Calculated properties

Ti-Mo-Al compound TiMo6Al in Pm-3, no. 200, ε_[111] = +1.5%, uniaxial
functional: RPBE
N(E) within ~0.2 eV of EF: 0.748 states/eV per atom
total energy per atom referenced to zero strain: 2.101 meV atom⁻¹
stress along the uniaxial loading direction (positive for tension): 2.712 GPa

Ti-Mo-Al compound TiMoAl6 in P4/mmm, no. 123, under biaxial strain of -3.6% in the (001) plane, other dimensions fixed
functional: PBEsol
N(E) within ~0.2 eV of EF: 0.284 states/eV per atom
total energy per atom referenced to zero strain: 46.08 meV atom⁻¹
mean in-plane stress (negative in compression): -14.57 GPa

PtMoSe3Te in P3m1
functional: LDA (VWN)
N(E) within ~0.2 eV of EF: 0.578 states/eV per atom

PbGe7 in P3m1, -2% uniaxial strain along [0001]
functional: PBE
N(E) within ~0.2 eV of EF: 0.124 states/eV per atom
total energy per atom referenced to zero strain: 3.657 meV atom⁻¹
stress along the uniaxial loading direction (positive for tension): -2.046 GPa

Co-Ni compound Co5Ni in P2/m, no. 10, -1.5% isotropic strain within the (001) plane
functional: WC
N(E) within ~0.2 eV of EF: 1.065 states/eV per atom
spin polarization near the Fermi level: -69.93 %
largest local magnetic moment (spin contribution): 1.672 Bohr magnetons

L12 MnNi3 in Pm-3m, +2% uniaxial strain along [111]
functional: PBE
N(E) within ~0.2 eV of EF: 0.999 states/eV per atom
spin polarization near the Fermi level: -1.81 %
largest local magnetic moment (spin contribution): 3.273 Bohr magnetons
total energy per atom referenced to zero strain: 4.289 meV atom⁻¹
stress along the uniaxial loading direction (positive for tension): 5.917 GPa
lab value: unstrained MnNi3 (Pm-3m): ordered moment = 3.18 μB (powder, for Mn, ordered, W = 0.905, neutron diffraction)

Ga2SeTe2, ultrathin sheet
functional: BLYP
N(E) within ~0.2 eV of EF: 0.395 states/eV per atom

tungsten titanium carbide (WTiC2) in R-3m, no. 166
functional: LDA
N(E) within ~0.2 eV of EF: 0.309 states/eV per atom
average vF: 6.054 10⁵ m/s

ReMoS2Se2 in Cm, no. 8, -0.8% isotropic strain within the (100) plane
functional: PBE+D3(BJ)
N(E) within ~0.2 eV of EF: 0.405 states/eV per atom
total energy per atom referenced to zero strain: 1.402 meV atom⁻¹
mean in-plane stress (negative in compression): -1.503 GPa

Fe-Co-Pd-Ni compound FeCoPdNi in Pmmm, no. 47
functional: r²SCAN
N(E) within ~0.2 eV of EF: 0.455 states/eV per atom
average vF: 5.089 10⁵ m/s
spin polarization near the Fermi level: -40.93 %
largest local magnetic moment (spin contribution): 3.131 Bohr magnetons

zirconium titanium silicide (ZrTiSi2) in Pmmm, no. 47, P = 4 GPa
functional: r²SCAN
remark: doubtful: the k-mesh, or the interpolation on it, may be too coarse
N(E) within ~0.2 eV of EF: 0.441 states/eV per atom
average vF: 5.394 10⁵ m/s

Au
functional: r²SCAN
N(E) within ~0.2 eV of EF: 0.271 states/eV per atom
average vF: 14.23 10⁵ m/s
Voigt–Reuss–Hill shear modulus: 18.48 GPa
Young's modulus E in the Hill approximation: 53.32 GPa
C11: 170.7 GPa
C12: 148.8 GPa
lab value: shear modulus = 28 GPa (hard), Young's modulus = 79 GPa, C11 = 186 GPa (single crystal, 298 K, adiabatic), C12 = 163 GPa (single crystal, 300 K)

La-Mg-Al compound LaMg2Al3 in P6/mmm, no. 191, in the LaPd2Al3 lattice
functional: PBEsol
N(E) within ~0.2 eV of EF: 0.417 states/eV per atom
Voigt–Reuss–Hill shear modulus: 67.77 GPa
Young's modulus E in the Hill approximation: 169.0 GPa
C11: 182.5 GPa
C12: 61.53 GPa
C13: 74.02 GPa

titanium germanide (TiGe2) in I4/mmm, no. 139
functional: PBEsol
N(E) within ~0.2 eV of EF: 0.647 states/eV per atom
average vF: 4.442 10⁵ m/s
intraband plasma frequency ωp (isotropic average): 5.184 eV
ab-plane unscreened plasma frequency: 5.899 eV
free-carrier plasma energy in the c direction: 3.321 eV
direction-averaged ρλ: 10.66 10⁻¹⁶ Ω m²

Co-Ag-Cu compound Co2AgCu2 in R-3m, no. 166, -1.2% isotropic strain within the (0001) plane
functional: PW91
N(E) within ~0.2 eV of EF: 0.525 states/eV per atom
spin polarization near the Fermi level: -44.08 %
largest local magnetic moment (spin contribution): 1.676 Bohr magnetons

NbSSe, sheet, +2% biaxial strain in its plane
functional: PBE
N(E) within ~0.2 eV of EF: 1.000 states/eV per atom
total energy per atom referenced to zero strain: 10.76 meV atom⁻¹
average in-plane stress (tensile positive): 2.393 N/m